Computed values

crystal  space group  case  method  remark  result  experiment
NaCu3O2  R-3m  at 2.5 GPa  GGA-PBEsol  doubtful  conduction-band effective mass 3.81 mₑ  -
wurtzite CdO  P63mc  +2% biaxial strain in the (11-20) plane  PET-OMat-S (machine-learned potential)  without LO-TO splitting  highest phonon wavenumber at q = 0 (without LO–TO splitting) 419 cm-1  unstrained CdO (rocksalt, Fm-3m): highest zone-centre phonon = 262 cm⁻¹ (infrared measurements)
Al1 B1 N1 P1  P3m1  -2% biaxial strain in the (0001) plane  GGA-PBEsol  -  volume 11.0 A^3/atom  -
PbS2O5  P21/c  on the lattice of PbSe2O5  HSE  -  calculated E$_{gap}$ 5.05 eV  -
ordered Si$_{0.5}$Ge$_{0.5}$  Pmma  +2.4% biaxial strain in the (100) plane, other dimensions held  Tersoff (force field)  -  lowest Γ-point phonon frequency excluding acoustic modes (imaginary reported as negative) 178.9 cm-1  -
ordered W$_{0.5}$Mo$_{0.5}$N  P$\bar{3}$m1  +2.4% biaxial strain in the (10-10) plane  DFT-LDA  -  calculated E$_{gap}$ 0.00 eV  -
In2GaP2Sb  P3m1  -  GGA-PBEsol  -  mass per unit volume 5.060 g/cc; average nearest-neighbor distance ⟨d$_{NN}$⟩ 2.507 Å; unit-cell edge length a 4.194 Å; cell length c 10.41 Å; average nearest-neighbor distance at the 4-coordinate P site 2.510 Å  -
Mo2 Pt1 Rh1  Pmm2  +1.6% biaxial strain in the (100) plane  MACE-MPA-0 (machine-learned potential)  -  volume 15.2 A^3/atom  -
Al1 O4 Sc1 Zn1  R3m  -3% biaxial strain in the (0001) plane  SCAN  -  conduction-band effective mass 0.45 mₑ  -
As2 Pb1 Si1  R3m  -  vdW-DF-C09  -  volume 28.9 A^3/atom  -
Mo1 N2 Ta1  P3m1  -  DFT-LDA  doubtful: it includes the strain energy of another functional's geometry  ΔH$_f$ -1.14 eV/atom  -
ordered In$_{0.25}$Ga$_{0.75}$Se  P3m1  +2% biaxial strain in the (0001) plane, other dimensions held  r²SCAN+rVV10  -  direction-averaged hole mass m$_h$ (harmonic mean) 0.256 mₑ; strain energy 7.372 meV atom⁻¹; mean in-plane stress (negative in compression) 2.195 GPa  -